Computed values

r²SCAN+rVV10 predicts that Rb2HgTiS4 (rubidium mercury titanium sulfide) (space group Fddd) has an energy offset between the first and second valence bands of 0.32 eV.
HSE06 gives cubic double perovskite strontium chromium rhenium oxide a computed band-gap energy of 0.00 eV. Experimentally, Sr2CrReO6 (Fm-3m) has a band gap of 0.21 eV (film, optical absorption and electrical transport).